Calculated properties

At the PBE+D3(BJ) level, Sb2S3 (space group R-3m) (+0.75% biaxial strain in the (0001) plane) shows a strain normal to the (0001) plane of -0.775 %.
According to SevenNet-l3i5 (machine-learned potential), Mg4Cd3O7 (space group R-3m) has a lowest optical phonon at the zone centre (negative if imaginary) of 55.27 cm⁻¹.
At the DFT (PBEsol) level, ilmenite AgSbO3 (space group R-3) shows a volume of 14 Å³/atom. In the lab, AgSbO3 (Fd-3m) shows a volume of 13.44 Å³/atom (298 K, diffraction).
According to PET-OMat-S (machine-learned potential), MoTiSi2 (space group Pmm2, no. 25) has a volume of 15 Å³/atom.
At the r2SCAN meta-GGA level, Pb6SeTe5 (space group P-3m1) (-1% uniaxial strain along [11-20]) shows a mean transverse strain of 0.310 %.
According to r2SCAN+rVV10, Fe2Pt3 (space group R-3m) (spins ferromagnetic) has a net magnetic moment of 1.3 μB/atom.
According to DFT (PBEsol), In5P2As3 (space group Imm2, no. 44) (+1.5% biaxial strain in the (010) plane, other dimensions held) has an energy relative to the unstrained cell of 4.528 meV/atom and a mean in-plane stress, positive in tension of 2.011 GPa.
According to HSE06+D3(BJ), AlSiGeNbO8 (space group I-4m2, no. 119) has a calculated smallest direct gap of 5.525 eV.